Simulation summary

Calculations on Br incorporated on the S sublattice (next to 1 Mo and 2 Ta) in ReMo<sub>2</sub>TaS<sub>8</sub> [Pmm2] (1 in 16) with r2SCAN+D3(BJ) yield a substitution energy of 0.14 eV.
With WC, we obtain for ZrHf<sub>5</sub>CN<sub>5</sub> [Cm] a density of states within about 0.4 eV of the Fermi level of 0.266 states/eV per atom.
Calculations on Co<sub>3</sub>Mn [Pm-3m] with MEAM (force field) yield a volume of 11.2 Å³/atom.
Calculations on VNbP<sub>2</sub> [Imm2] with PET-MAD-S 1.6 (machine-learned potential) (remark: without LO-TO splitting) yield a top optical phonon of 389 cm-1.
Calculations on As incorporated on the Se sublattice in CdI2-type HfSe<sub>2</sub> (1 in 18) with r2SCAN+D3(BJ) yield a calculated widest gap near the Fermi level of 0.616 eV and a calculated gap between filled and empty levels of 0.000 eV. In the lab, undoped HfSe2 (1T octahedral layered, P-3m1) shows a band gap of 1.13 eV.
Calculations on the (100) surface plane of ordered Mg<sub>0.25</sub>Zn<sub>0.75</sub>O [Imm2] (3.5 Å film) with DFT-PBEsol yield a calculated smallest direct gap of 1.665 eV. When Mg0.25Zn0.75O (alloy, P63mc) is measured, the band gap is 3.83 eV (film, optical absorption).
Calculations on the (001) surface plane of tetragonal SnF<sub>2</sub> (6.2 Å film) with DFT-PBEsol yield a surface energy of 0.39 J/m2.
Calculations on the (10-10) surface plane of MoN [P6<sub>3</sub>/mmc] (7.4 Å film) with DFT-PBE yield a density of states within about 0.2 eV of the Fermi level of 0.619 states/eV per atom.